formula; space group; case; method; remark; result; expt.
InTlS; #63; -1.6% biaxial strain in the (001) plane; r2SCAN; -; "unit-cell parameter a 3.899 Å; b-axis length 13.69 Å; lattice constant c 6.212 Å; density ρ 7.037 g/cm3; mean NN distance 2.748 Å; shortest S nearest-neighbour distance 2.584 Å"; -
V3Ta3N4; #99; -; HSE06; -; density of states within about 0.2 eV of the Fermi energy 0.285 states/eV per atom; -
Cu2FeSr3O6; #12; -; PBEsol; -; "density ρ 5.767 g/cm3; mean NN distance 2.066 Å; unit-cell parameter a 8.782 Å; b-axis length 5.506 Å; lattice constant c 6.500 Å; cell angle beta (conventional cell) 96.98 °"; -
MgSc2O4; #160; -; HSE06; -; calculated min. direct gap 5.053 eV; -
β-diarsenic tritelluride; -; -1.5% uniaxial strain along [0001]; CHGNet 0.3.0+D3(BJ) (machine-learned potential); without LO-TO splitting; maximum zone-center phonon frequency (no LO-TO splitting) 194 cm-1; unstrained As2Te3 (R-3m): highest zone-centre phonon 198.3 cm⁻¹ (powder, 295 K, Raman scattering)
ordered ZrSi1.75Ge0.25; #8; -; PBEsol; -; "density of states within about 0.4 eV of the Fermi energy 0.281 states/eV per atom; Voigt–Reuss–Hill shear modulus 99.23 GPa; modulus of elasticity (Hill average) 238.5 GPa; maximum zone-centre vibrational frequency of the computational cell 425.4 cm-1; excess enthalpy over a mechanical mixture of Cmcm ZrSi2 and Cmcm ZrGe2 8.266 meV/atom; ν_VRH 0.202"; -
Ru4Ti; #87; -; PET-MAD-S 1.6 (machine-learned potential); -; incompressibility 238 GPa; -
Ba2AlNbO6; Fm-3m; -2.4% uniaxial strain along [111]; PBEsol; -; volume per atom 12.3 Å^3/atom; -
BiLiNa3Cs2As; #6; -; r2SCAN+D3(BJ); -; lowest optical phonon frequency at Γ (imaginary shown as negative) 28.45 cm-1; -
Ta4Au; Fmmm; -3% biaxial strain in the (010) plane; r2SCAN; -; "density of states within about 0.2 eV of the Fermi energy 0.849 states/eV per atom; strain energy Es 33.83 meV/atom; mean in-plane stress (negative in compression) -10.13 GPa"; -
Pb2Si; #74; -; MACE-MPA-0 (machine-learned potential); -; formation enthalpy 0.28 eV per atom; -
Ba2CuAgGe6; Amm2; -; MACE-MPA-0 (machine-learned potential); -; volume per atom 22.9 Å^3/atom; -
hcp aluminium; #194; -; mBEEF; -; calculated bandgap 0.00 eV; Al (phase not stated): band gap 0 eV (a metal, no gap)
NbRh2Zn; Fm-3m; -; HSEsol+SOC; -; "density of states within about 0.2 eV of the Fermi energy 0.550 states/eV per atom; average electron speed at the Fermi level 3.635 10⁵ m/s"; -
YNaAs2O7; #5; -; mBEEF; -; volume per atom 14.6 Å^3/atom; -
chalcopyrite MgSiP2; I-42d; -2% uniaxial strain along [110]; BLYP; -; volume per atom 21.8 Å^3/atom; unstrained MgSiP2 (I-42d): volume 20.65 Å³/atom (diffraction)
Al4Co; #139; +3.38% shear strain between [110] and [001]; r2SCAN; -; "electron-phonon coupling strength λ 0.317; conduction-electron mean free path at room temperature 13.28 nm"; -
In3B2As5; I-4m2; -; optB88-vdW; doubtful: it includes the strain energy of another functional's geometry; formation enthalpy 0.17 eV per atom; -
Ni2FeTe4; #12; -; HSE06; -; lowest optical phonon frequency at Γ (imaginary shown as negative) 42.58 cm-1; -
ordered MgS0.4Te0.6; #119; +1.8% shear strain between [110] and [001]; r2SCAN; -; "strain energy Es 0.619 meV/atom; τ 0.383 GPa"; -
MgCaGe; #216; -; evGW0@r2SCAN; -; calculated min. direct gap 1.934 eV; -
Ta2NbC2Si; I4mm; -; PBEsol; without LO-TO splitting; maximum zone-center phonon frequency (no LO-TO splitting) 675 cm-1; -
Nb2LuLaO8; #8; -; MACE-MPA-0 (machine-learned potential); -; formation enthalpy -3.21 eV per atom; -
Bi2Ca2SrBaO; #107; -; HSE06; without LO-TO splitting; maximum zone-center phonon frequency (no LO-TO splitting) 304 cm-1; -
SiGe; I212121; -; HSE06; -; calculated min. direct gap 1.253 eV; -
ordered W2Al0.5Ga0.5; #65; -; HSE06; -; calculated bandgap 0.00 eV; -
HgCd3S2Te2; #156; -; PBEsol; -; volume per atom 29.3 Å^3/atom; -
AlZnPdRh; #99; +3% uniaxial strain along [110]; PBEsol; -; "density of states within about 0.2 eV of the Fermi energy 0.291 states/eV per atom; average electron speed at the Fermi level 6.175 10⁵ m/s; strain energy Es 8.488 meV/atom; uniaxial stress (tension positive) 6.708 GPa"; -
W3Ti; Pm-3n; -; MS-B86bl; -; density of states within about 0.2 eV of the Fermi energy 1.018 states/eV per atom; -
elemental rhodium; #139; -; PBEsol; -; "density of states within about 0.2 eV of the Fermi energy 1.484 states/eV per atom; average electron speed at the Fermi level 5.261 10⁵ m/s"; -
CsKNa2S2; P4mm; -; PET-OMat-S (machine-learned potential); -; volume per atom 29.2 Å^3/atom; -
InB3N4; #215; +2% biaxial strain in the (111) plane, other dimensions held; SevenNet-0 (machine-learned potential); -; "strain energy Es 13.41 meV/atom; mean in-plane stress (negative in compression) 12.09 GPa"; -